{"formula": "akimotoite (MgSiO3)", "sg": "R-3", "xc": "r2SCAN+rVV10", "remark": "doubtful: it includes the strain energy of another functional's geometry", "energy per atom referenced to the Cmcm structure [meV/atom]": -129.2}
{"formula": "B20 AlPt", "case": "under uniaxial strain of +3.6% in the [111] direction", "xc": "HISS", "remark": "without LO-TO splitting", "maximum zone-center phonon frequency (no LO-TO splitting) [cm⁻¹]": 352}
{"formula": "WSi", "sg": "P4/nmm", "xc": "DFT (r2SCAN)", "bulk modulus B [GPa]": 256}
{"formula": "tetragonal NiNb", "sg": "P4/mmm", "case": "constrained to the VNi lattice", "xc": "r2SCAN+SOC", "calculated bandgap [eV]": 0.0}
{"formula": "GeBi2Te4", "sg": "R-3m", "xc": "rVV10", "mean atomic volume [Å3/atom]": 34, "measured": "volume 29.61 Å³/atom (diffraction)"}
{"formula": "monoclinic AgYSe2", "sg": "C2", "xc": "r2SCANh", "calculated bandgap [eV]": 1.9}
{"formula": "tetragonal ScLaSe2", "sg": "P4/mmm", "case": "constrained to the YScSe2 lattice", "xc": "HISS+SOC", "DOS near EF (about ±0.2 eV) [states/eV per atom]": 0.476, "average Fermi velocity [10⁵ m/s]": 7.673}
{"formula": "orthorhombic ScInO3", "sg": "Imma", "xc": "QSGW", "calculated bandgap [eV]": 4.0}